Simulation summary

cesium hexafluorohafnate (space group #164) was studied in r²SCANh, where its lattice constant a equals 6.377 angstrom and its cell length c equals 4.980 angstrom. Experiment gives it a = 6.39, c = 5 Å (hexagonal, powder, X-ray diffraction card).

Within RPBE, aeschynite-type calcium metatantalate is found to have a volume per atom of 13.1 Å³/atom. Experiment gives it a volume of 12.41 Å³/atom (diffraction).

Within PET-MAD (a learned potential that was trained on r²SCAN), at its own relaxed structure and not DFT's, intermetallic Lu5Sn3 (space group #193) is found to have a volume per atom of 25.8 Å³/atom.

Within r2SCAN, CaSiN2 (space group Pbca) is found to have a cohesive energy of 5.51 eV/atom.

cubic silver(I) tungstate was studied in r2SCAN, where its lattice constant a equals 9.348 angstrom. Experiment gives it a = 9.335 Å (powder X-ray diffraction).

Within BEEF-vdW, SmAlO3 (space group Pnma) is found to have a formation enthalpy of -3.30 eV/atom. When it is measured, the formation enthalpy is -1790 kJ/mol, or -3.7104 eV/atom (perovskite, 298 K).

Fe2GeO4 (space group Fd-3m) was studied in r²SCAN0, where its volume per atom equals 10.5 Å³/atom. In the lab, it shows a volume of 10.63 Å³/atom (diffraction).

Within AM05, chalcopyrite silver thiogallate (remark: without LO-TO splitting) is found to have a highest optical phonon frequency at Γ of 347 1/cm. In the lab, it shows a highest zone-centre phonon of 368 cm⁻¹ (a transverse E mode).

Ni3V2O8 (space group Cmce) was studied in optB88-vdW, where its spin magnetic moment μ_S on the nickel atom equals 1.46 μ_B. Experiment gives it an ordered moment of 2.4 μB (single crystal, for Ni, 0.1 K, single-crystal neutron diffraction).

Within RPBE, Heusler FeCo2Ge (space group #225) is found to have a formation enthalpy of -0.15 eV/atom. Experimentally, it has a formation enthalpy of -46 kJ/mol (give or take 0.022, at 298 K, by direct synthesis calorimetry).

Within PBE, TiS3 (space group P21/m) is found to have a formation enthalpy of -0.98 eV/atom.

Heusler GaTiCo2 was studied in MS2 (remark: in its own antiferromagnetic order), where its magnetization M equals 0.00 μB/atom. Measurements on it find a saturation moment per atom of 0.188 μB (L2_1).

intermetallic Ce3Al (space group #194) was studied in PBEsol, where its spin magnetic moment μ_S on the cerium atom equals 0.00 μ_B.

Within r2SCAN, calcite-type manganese(II) carbonate is found to have a formation enthalpy of -1.74 eV/atom. Experiment gives MnCO3 (R-3c) a formation enthalpy of -212.4 kcal/mol (rhodochrosite, 298 K).

Within PBE, tetragonal RDP is found to have a calculated smallest valence-to-conduction band separation at the same k-point of 5.42 eV.

Within RPBE, cubic sodium chlorate is found to have a calculated smallest valence-to-conduction band separation at the same k-point of 5.63 eV.